Simulation summary

- rutile SnO2 (P42/mnm), starting from the Imma phase: LDA B0 189 GPa [measured: bulk modulus = 200 GPa (cassiterite, isothermal)]
- Ca2NiWO6 (I4/m): r²SCAN net spin moment 0.20 μ_B/atom
- InLiO (P4/mmm): AM05 ΔEf -1.07 eV atom⁻¹
- AgLiSb2F12 (R-3m), pressure: 5 GPa: PET-MAD-S 1.6 (machine-learned potential) volume per atom 15.4 Å3/atom
- TiMoGeSi3 (C2), -1.5% (001) biaxial strain: PBEsol DOS within ~0.2 eV of EF 0.408 states/eV per atom, energy relative to the unstrained structure 6.714 meV per atom, average in-plane stress (tensile positive) -5.179 GPa
- MgZnO2 (P-6m2), +0.8% uniaxial strain along [0001]: PET-OMAD-S (machine-learned potential) energy relative to the unstrained structure 0.363 meV per atom, axial stress under uniaxial loading (tensile positive) 1.269 GPa
- GeSi3 (P-6m2): PBEsol (remark: without LO-TO splitting) highest phonon wavenumber at q = 0 (without LO–TO splitting) 491 cm^-1 [measured: Si0.75Ge0.25 (diamond-type random alloy, Fd-3m): highest zone-centre phonon = 502 cm⁻¹ (film, 300 K, Raman scattering)]
- hcp Re (P63/mmc), -0.8% strain applied along the [1-100] axis: PBE DOS within ~0.2 eV of EF 0.802 states/eV per atom, energy relative to the unstrained structure 1.407 meV per atom, axial stress under uniaxial loading (tensile positive) -3.815 GPa
- Ti3Ta2NbC6 (P3m1), +1.6% (0001) biaxial strain: PBEsol strain along the (0001) plane normal -1.032 %
- TiSi (Cmmm): optB86b-vdW frequency of the lowest Γ-point optical mode (negative values denote imaginary frequencies) 132.2 cm^-1
- GeO2 (P42/nmc): PBE+D3(BJ) (remark: doubtful) lattice parameter c 7.583 angstrom
- Ag5CuIn2 (Pmm2): PBEsol volume per atom 17.1 Å3/atom
- GaAl3N4 (P3m1), +3% biaxial strain in the (0001) plane: PBEsol volume per atom 11.1 Å3/atom
- GaAlP2 (P-4m2), +1.5% biaxial strain in the (001) plane: PBE+D4 (remark: without LO-TO splitting) highest phonon wavenumber at q = 0 (without LO–TO splitting) 445 cm^-1
- VW3Ge2Si6 (Cm), -2% biaxial strain in the (100) plane: PBEsol cell length a 7.965 angstrom, b-axis length 4.453 angstrom, lattice parameter c 8.903 angstrom, ρ 9.636 g/cm3, mean nearest-neighbour (NN) spacing 2.558 angstrom, shortest Ge–neighbor distance in the first coordination shell 2.560 angstrom
- TaAs2 (I4/mmm): PBE+D3(BJ) ΔEf -0.33 eV atom⁻¹
- Ca5As3H (P63/mcm), -2% (0001) biaxial strain: B3LYP computed E_gap 1.60 eV
- Ga4As3Bi (Pmm2): PET-OMat-S (machine-learned potential) ΔEf -0.20 eV atom⁻¹
- BaH2Cu3V2O10 (C2/m), +1% biaxial strain in the (010) plane: PET-MAD-S 1.6 (machine-learned potential) energy relative to the unstrained structure 1.044 meV per atom, average in-plane stress (tensile positive) 1.403 GPa
- SnWO5 (Pm), +1.6% biaxial strain in the (001) plane: GW (G0W0@PBE) computed minimum direct band gap 2.337 eV
- Ru2Si (P-62m), at 5 GPa: r²SCAN volume per atom 13.1 Å3/atom
- cubic perovskite BaZrO3, -1.6% (110) biaxial strain: PBE volume per atom 14.9 Å3/atom [measured: unstrained BaZrO3 (Pm-3m): volume = 14.73 Å³/atom (diffraction)]
- Mg2SnGeO6 (R3): HSE06 computed E_gap 3.88 eV
- ZrVN2 (P-6m2): PBE+SOC DOS within ~0.2 eV of EF 0.492 states/eV per atom